Q: What does PET-OMAD-S+D3(BJ) (machine-learned potential) give for PbSiP<sub>2</sub> [R3m] (at a pressure of 1 GPa)?
A: The V/N is 23.5 Å3/atom.

Q: What does r²SCAN give for tavorite FeSO<sub>4</sub>F [C2/c]?
A: The maximum spin magnetic moment on a single atom is 4.210 Bohr magnetons.
Measurements on it find an ordered moment of 4.32 μB (for Fe, 2 K, neutron powder diffraction).

Q: What does GGA-PBEsol give for ordered Sn<sub>0.5</sub>Ge<sub>0.5</sub> [I-4m2] ((001)-plane biaxial strain: +2.4%, cell clamped out of plane)?
A: The near-Fermi-level density of states (DOS, window half-width ≈ 0.2 eV) is 0.139 states/eV per atom, the ΔE vs. the undeformed cell is 10.60 meV per atom and the mean biaxial stress (tension positive) is 2.459 GPa.

Task: estimate the optB86b-vdW result for NaMoCs<sub>2</sub>F<sub>6</sub> [Fm-3m] (biaxially strained by +2.4% in the (111) plane).
Answer: net magnetic moment μ 0.30 Bohr magnetons per atom

Q: What does r²SCAN give for PbSn<sub>2</sub>Si<sub>5</sub> [Cmm2]?
A: The ρ is 4.750 g/cm³, the mean distance to the closest neighbouring atom is 2.489 angstrom, the lattice parameter a is 8.247 angstrom, the b is 8.363 angstrom, the lattice parameter c is 5.930 angstrom and the mean bond length between the Pb site and its 4 nearest neighbours is 2.695 angstrom.

Task: estimate the PET-OMat-S (machine-learned potential) result for NaGdO2 [I41/amd].
Answer: lowest zone-center optical phonon frequency (negative if imaginary) 81.47 cm-1

Q: What does GGA-PBEsol give for GaAl2BN4 [Pm]?
A: The directional harmonic mean hole mass ⟨1/m<sub>h</sub>*⟩⁻¹ is 0.764 mₑ.

Task: estimate the r²SCAN result for CuMg<sub>2</sub> [Fddd] (-2% strain applied along the [010] axis).
Answer: near-Fermi-level density of states (DOS, window half-width ≈ 0.4 eV) 0.299 states/eV per atom, ΔE vs. the undeformed cell 2.305 meV per atom and longitudinal stress in uniaxial tension (+) or compression (−) -1.918 GPa

Q: What does HSE06@PBE give for Ga<sub>2</sub>In<sub>6</sub>Te<sub>3</sub>Se<sub>5</sub> [Pm] (biaxially strained by -1% in the (001) plane)?
A: The calculated bandgap energy is 0.97 eV.

Task: estimate the r²SCAN result for Ba2InTaO6 [Fm-3m].
Answer: formation energy per atom -3.01 eV atom⁻¹

Q: What does revPBE give for SnAlS2F [P4/mmm]?
A: The V/N is 17.8 Å3/atom.

Q: What does GGA-PBE give for MoVTiN<sub>3</sub> [P3m1] (at a pressure of 4 GPa)?
A: The near-Fermi-level density of states (DOS, window half-width ≈ 0.2 eV) is 0.497 states/eV per atom.